How well do first-principles methods describe ZnPdF6 (R-3)?

Volume: calculated: r²SCAN+D3(BJ) 11.85 Å³/atom; optB88-vdW 12.03 Å³/atom; DFT-PBEsol 12.26 Å³/atom; hybrid DFT (HSE06) 12.75 Å³/atom; PET-OMAD-S (machine-learned potential) 12.29 Å³/atom; DFT (LDA) 11.26 Å³/atom; DFT (r2SCAN) 12.08 Å³/atom; r²SCAN0 12 Å³/atom; PET-OMat-S+D3(BJ) (machine-learned potential) 12.41 Å³/atom; WC 12.03 Å³/atom; r²SCAN+rVV10 11.68 Å³/atom; rev-vdW-DF2 12.19 Å³/atom | experiment: 12.10 Å³/atom (diffraction)
Lattice constant c: calculated: DFT (r2SCAN) 13.65 Å; DFT-PBEsol 13.61 Å | experiment: 13.69 Å (LiSbF6 type)
Density: calculated: DFT (r2SCAN) 4.91 g/cm³; DFT-PBEsol 4.878 g/cm³; rev-vdW-DF2 4.87 g/cm³; r²SCAN0 4.94 g/cm³; r²SCAN+rVV10 5.08 g/cm³; hybrid DFT (HSE06) 4.65 g/cm³ | experiment: 4.9 g/cm³ (LiSbF6 type, X-ray)
Lattice constant a: calculated: DFT-PBEsol 4.977 Å; DFT (r2SCAN) 4.954 Å | experiment: 4.95 Å (LiSbF6 type)